Computed values

| compound | space group | system | functional | remark | result | experiment |
|---|---|---|---|---|---|---|
| Au₂InGa₄ | C2/m | - | PET-MAD-S 1.6 (machine-learned potential) | without LO-TO splitting | highest optical phonon frequency at Γ 251 1/cm | - |
| Sc₂Bi₂TeSe | P4mm | under biaxial strain of +2% in the (100) plane, other dimensions fixed | LDA | - | N(E) within ~0.2 eV of E_F 0.179 states/eV per atom | - |
| RaAgSF | P4/nmm | - | r2SCAN | - | harmonic average of the effective mass of holes over crystal directions 0.818 m_0 | - |
| As2OS2 | C2/m | - | OFR2 | doubtful | harmonic average of the effective mass of holes over crystal directions 1.086 m_0 | - |
| Ti2CrRuN4 | P-6m2 | - | SevenNet-l3i5 (machine-learned potential) | - | second-order elastic constant C44 16.79 GPa; VRH Poisson's ratio 0.398 | - |
| wurtz-stannite AgCd₂GaS₄ | - | (001) in-plane biaxial strain of -1.5% | PBEsol+D3(BJ) | - | harmonic average of the effective mass of holes over crystal directions 0.417 m_0 | - |
| InGaPAs | Cm | under uniaxial strain of +1% in the [001] direction | r2SCAN | - | maximum first-shell In–neighbour separation r_max 2.635 Å; average strain perpendicular to the loading direction -0.247 % | - |
| Ba₃Ga₂Ge₂ | Immm | - | PET-MAD-S 1.6 (machine-learned potential) | - | mean atomic volume 31.2 A^3/atom | - |
| NiPdIn₂ | Pmm2 | - | optB86b-vdW | - | N(E) within ~0.4 eV of E_F 0.419 states/eV per atom | - |
| MgTiFe4 | F-43m | +1% uniaxial strain along [111] | LDA | - | net magnetic moment μ 0.79 μB per atom | - |
| Fe₈GaN₄ | I4/m | - | HSE06 | - | net magnetic moment μ 2.00 μB per atom | - |
| CaGa4O7 | C2/c | +0.8% uniaxial strain along [100] | r2SCAN | - | lattice parameter a 13.26 Å; lattice parameter b 9.124 Å; c 5.630 Å; crystallographic density D_x 4.353 g/cm^3; mean NN distance 1.873 Å; minimum first-shell coordination distance d_min of Ca 2.324 Å | - |
| BaScRhO₆ | P-31c | under biaxial strain of -3% in the (0001) plane, other dimensions fixed | r2SCAN | doubtful | E_strain 23.01 meV per atom | - |
| AgCuHgGeTe₄ | I-4 | under uniaxial strain of +0.8% in the [110] direction | PBEsol | - | E_strain 0.251 meV per atom; uniaxial stress (tension positive) 0.373 GPa | - |
| In2S2Te | R3m | -2.25% uniaxial strain along [0001] | rev-vdW-DF2 | - | mean atomic volume 24.9 A^3/atom | - |
| Ru₂FeAl | Fm-3m | moments aligned ↑↑↓↓ | r2SCAN | doubtful | ΔE vs. the FM-start solution 119.2 meV per Fe atom | - |
| TlNiAlF6 | P312 | - | PBEsol | - | m_e* 4.86 m_0 | - |
| Rh2Pt5 | C2/m | - | PET-OMAD-S (machine-learned potential) | - | frequency of the lowest Γ-point optical mode (negative values denote imaginary frequencies) 96.97 1/cm | - |
| Sc₃Pd₂Al₄ | P-6 | at the lattice parameters of Sc₃Pd₂In₄ | PBEsol | - | bulk modulus B_0 56 GPa | - |
| GaAl₂P₃ | P3m1 | under uniaxial strain of -0.8% in the [0001] direction | GFN1-xTB (tight binding) | - | mean atomic volume 21.7 A^3/atom | - |
| Li₂CdTe₂ | P2₁/m | under 1.5 GPa | PBEsol | - | computed band gap E_g 1.16 eV | - |
| CsPdO6Br | P312 | - | LDA | doubtful: it includes the strain energy of another functional's geometry | E_form -0.58 eV atom⁻¹ | - |
| Mg3La4Sn | R-3m | - | MACE-MPA-0 (machine-learned potential) | - | E_form -0.30 eV atom⁻¹ | - |
| GeBi₂Te₄ | R-3m | - | r2SCAN+rVV10 | - | lattice parameter a 4.331 Å; c 42.06 Å; crystallographic density D_x 7.299 g/cm^3; mean NN distance 3.025 Å; minimum first-shell coordination distance d_min of Bi 3.048 Å; maximum first-shell Bi–neighbour separation r_max 3.260 Å | a = 4.318, c = 41.217 Å (300 K, powder XRD), density = 7.512 g/cm³ (trigonal, X-ray density) |
| NaTbO₂ | R-3m | - | PBEsol+SOC | - | net magnetic moment μ 1.48 μB per atom | - |
| Zr3PdNiCuAl3 | P-6 | +1.5% biaxial strain in the (11-20) plane | MACE-MPA-0 (machine-learned potential) | - | mean atomic volume 17.1 A^3/atom | - |
| Fe₂PtAl₃ | P4/mmm | - | PET-OMat-S (machine-learned potential) | - | G_Hill 89.02 GPa; E_Hill 228.4 GPa; second-order elastic constant C11 241.8 GPa; second-order elastic constant C12 151.1 GPa; second-order elastic constant C13 124.0 GPa; second-order elastic constant C33 296.4 GPa | - |
| TiPdGe | Pnma | under biaxial strain of -1.5% in the (100) plane, other dimensions fixed | PBEsol | - | N(E) within ~0.4 eV of E_F 0.430 states/eV per atom; E_strain 9.441 meV per atom; mean in-plane stress (negative in compression) -6.703 GPa | - |
| Hf₃GaC | Pm-3m | - | PBEsol | - | VRH Poisson's ratio 0.279; speed of sound (longitudinal, polycrystalline) 4.751 km/s; polycrystalline transverse sound velocity 2.630 km/s; Debye temperature derived from elastic moduli 339.0 K | - |
| Pt3Cu5 | Cmmm | - | HSE06 | - | N(E) within ~0.2 eV of E_F 0.354 states/eV per atom | - |
| GeSiC | I-4m2 | - | PBEsol | - | mean atomic volume 13.8 A^3/atom | - |
| GaAl₅As₆ | Pmm2 | (001) in-plane biaxial strain of +2.4% | PBEsol | without LO-TO splitting | highest optical phonon frequency at Γ 362 1/cm | - |